DFT results

Calculations on NaSi3As3 (P63/m) with HSE06 yield a theoretical min. direct gap of 1.61 eV.
Calculations on RbKY2Ti2Sn2O12 (P21) with HSE06 yield a theoretical min. direct gap of 4.03 eV.
With HSE06, we obtain for LiBaMgAlSiN4 (P42) a theoretical min. direct gap of 2.93 eV.
With HSE06, we obtain for ScVCo2Bi2 (I-42d) a theoretical min. direct gap of 1.24 eV.
Calculations on thiogallate-type CdAl2S4 with HSEsol yield a theoretical min. direct gap of 4.01 eV, a mass per unit volume of 3.16 g/cc and an energy relative to competing phases of 22 meV atom⁻¹. In experiments on it, the band gap is 3.82 eV (single crystal, 295 K, transmittance and reflectance) and the density is 3.06 g/cm³ (thiogallate).
Calculations on zincblende AlAs with HSE06 yield a theoretical min. direct gap of 2.93 eV and a theoretical energy gap including spin-orbit interaction of 1.98 eV. Experimentally, it has a smallest direct gap of 3.13 eV (Γ point) and a band gap of 2.17 eV (300 K, indirect).
Calculations on HgCdO2 (P4122) with HSE06 yield a theoretical min. direct gap of 2.14 eV, a theoretical energy gap including spin-orbit interaction of 2.16 eV, a mass per unit volume of 7.73 g/cc and an energy relative to competing phases of 59 meV atom⁻¹.
With HSE06, we obtain for Tl3Y5O12 (P63mc) a theoretical min. direct gap of 2.69 eV, a mass per unit volume of 7.00 g/cc and an energy relative to competing phases of 35 meV atom⁻¹.
With HSE06, we obtain for PbBi2(TeO6)(SeO4)2 (P-31c) a theoretical min. direct gap of 3.06 eV and a theoretical energy gap including spin-orbit interaction of 2.94 eV.
With HSEsol, we obtain for BeAl2SnN4 (Pmc21) a theoretical min. direct gap of 3.89 eV, a mass per unit volume of 4.71 g/cc and an energy relative to competing phases of 55 meV atom⁻¹.
With HSE06, we obtain for PaBO4 (I41/amd) a theoretical min. direct gap of 4.52 eV, a mass per unit volume of 7.83 g/cc and an energy relative to competing phases of 12 meV atom⁻¹.
With HSE06, we obtain for TaAsO4 (Pna21) a theoretical min. direct gap of 4.49 eV and a theoretical energy gap including spin-orbit interaction of 4.48 eV.
Calculations on CdBeTe2 (I-42d) with HSE06 yield a theoretical min. direct gap of 2.73 eV.
With HSE06, we obtain for AgAu2Sc2InO6 (C2/m) a theoretical min. direct gap of 1.80 eV.
Calculations on beta-Li3TaO4 with HSE06 yield a theoretical min. direct gap of 6.38 eV, a mass per unit volume of 5.92 g/cc and an energy relative to competing phases of -21 meV atom⁻¹. As measured, it has a smallest direct gap of 4.85 eV (diffuse reflectance).
With HSE06, we obtain for CuAu-ordered Ga2SbAs (P-4m2) a theoretical min. direct gap of 0.66 eV. In the lab, GaAs0.5Sb0.5 (alloy, F-43m) shows a band gap of 0.81 eV.